crystal, symmetry, case, theory, result, observed
SrPd₅Ga₂, Immm, (100)-plane biaxial strain: -1.2%, hybrid DFT (HSE06), DOS within ~0.2 eV of E_F 0.227 states/eV per atom; strain-induced change in total energy 2.910 meV/atom; mean in-plane stress σ_∥ (positive = tensile) -2.148 GPa, -
CrRhAs, P6̄2m, ↑↑↓ spin order, hybrid DFT (HSE06), DOS within ~0.2 eV of E_F 0.219 states/eV per atom; spin polarization near the Fermi level 3.76 %; largest atomic spin magnetic moment 3.703 Bohr magnetons, "CrRhAs (P-62m): ordered moment 2.21 μB (for Cr, 3.5 K, neutron powder diffraction)"
NbPt₂, Immm, -, vdW-DF2, DOS within ~0.2 eV of E_F 0.676 states/eV per atom; Fermi velocity averaged over the Fermi surface 5.316 10⁵ m/s; VRH shear modulus G 77.60 GPa; E_Hill 204.9 GPa; Poisson's ratio (Hill) 0.321; polycrystalline P-wave velocity 4.385 km/s, -
ScV₂Ga₄, I4/mmm, -, v2-sregTM, DOS within ~0.2 eV of E_F 0.496 states/eV per atom, -